In the lab, VO2 (P42/mnm) at ambient pressure shows a volume of 9.77 Å³/atom (diffraction).
Q: What does DFT-LDA give for tetragonal rutile vanadium dioxide (at p = 5 GPa) (remark: doubtful)?
A: The mean atomic volume is 9.2 Å3/atom.

Measurements on HgMoO4 (C2/c) find a volume of 13.58 Å³/atom (diffraction).
Task: estimate the r2SCAN meta-GGA result for mercury(II) molybdate [C2/c, No. 15].
Answer: mean atomic volume 13.8 Å3/atom

Task: estimate the WC result for SrNiCuSi [P63mc, No. 186].
Answer: mean atomic volume 18.5 Å3/atom

Task: estimate the PET-OMAD-S+D3(BJ) (machine-learned potential) result for InGaSSe [P3m1, No. 156] (-1.5% biaxial strain parallel to (0001)).
Answer: mean atomic volume 22.9 Å3/atom

Q: What does HSE06 hybrid DFT give for Ba4Zn2BiAsSb2 [Pm, No. 6]?
A: The mean atomic volume is 35.1 Å3/atom.

Q: What does DFT-LDA give for Mg6Ir2Cu [P-3m1, No. 164]?
A: The mean atomic volume is 15.8 Å3/atom.

Task: estimate the DFT (PBEsol) result for Ga2In3As3Sb2 [Imm2, No. 44].
Answer: mean atomic volume 28.3 Å3/atom

Task: estimate the HSE06 hybrid DFT result for In2AlGaP3As [Cm, No. 8].
Answer: mean atomic volume 23.6 Å3/atom

Q: What does HSE06 hybrid DFT give for CoNi5 [P2/m, No. 10]?
A: The mean atomic volume is 11.2 Å3/atom.

Task: estimate the r2SCAN meta-GGA result for NbGa [Cmcm, No. 63].
Answer: mean atomic volume 16.5 Å3/atom

Q: What does CAM-B3LYP+SOC give for Al3GaSb2Bi2 [Fmm2, No. 42] (-3% strain applied along the [010] axis)?
A: The mean atomic volume is 29.9 Å3/atom.

Q: What does HSE06 hybrid DFT give for Sn3Si2Ge [Imm2] (-0.5% biaxial strain in the (001) plane)?
A: The mean atomic volume is 27.3 Å3/atom.

Q: What does mBEEF give for CrB-type YCo?
A: The mean atomic volume is 20.1 Å3/atom.

Task: estimate the optB88-vdW result for La3Tl3Se2STe3 [Cm].
Answer: mean atomic volume 34.6 Å3/atom

Q: What does r2SCAN meta-GGA give for Sc2GaCu3O6 [C2/m, No. 12]?
A: The mean atomic volume is 12.2 Å3/atom.

Q: What does r2SCAN meta-GGA give for CuPd2Sn [Fm-3m, No. 225]?
A: The mean atomic volume is 15.4 Å3/atom.

When unstrained Si3N4 (P63/m) is measured, the volume is 10.40 Å³/atom (295 K, diffraction).
Q: What does r2SCAN meta-GGA give for β-silicon nitride (-2% strain applied along the [0001] axis)?
A: The mean atomic volume is 10.3 Å3/atom.

Q: What does r2SCAN+rVV10 give for Sr2Fe2OS2Cl2 [I4/mmm, No. 139]?
A: The mean atomic volume is 19.0 Å3/atom.

Task: estimate the r2SCAN+SOC result for Ti2MoAlN2 [Imm2, No. 44].
Answer: mean atomic volume 12.0 Å3/atom

Q: What does DFT (PBEsol) give for Mn3Ge [I4/mmm, No. 139] (+0.5% biaxial strain parallel to (100)) (remark: not the ground state)?
A: The mean atomic volume is 11.6 Å3/atom.

Task: estimate the r2SCAN meta-GGA result for Ta2WMoP4 [P-6m2, No. 187].
Answer: mean atomic volume 15.1 Å3/atom

Q: What does r2SCAN meta-GGA give for Nb2FePtSn2 [I-42d]?
A: The mean atomic volume is 18.9 Å3/atom.

Q: What does optPBE-vdW give for Mo3S5Se [P3m1]?
A: The mean atomic volume is 19.2 Å3/atom.

Task: estimate the r2SCAN+D3(BJ) result for Zn2SnSiN4 [I-4, No. 82] (-2% biaxial strain parallel to (001)).
Answer: mean atomic volume 11.4 Å3/atom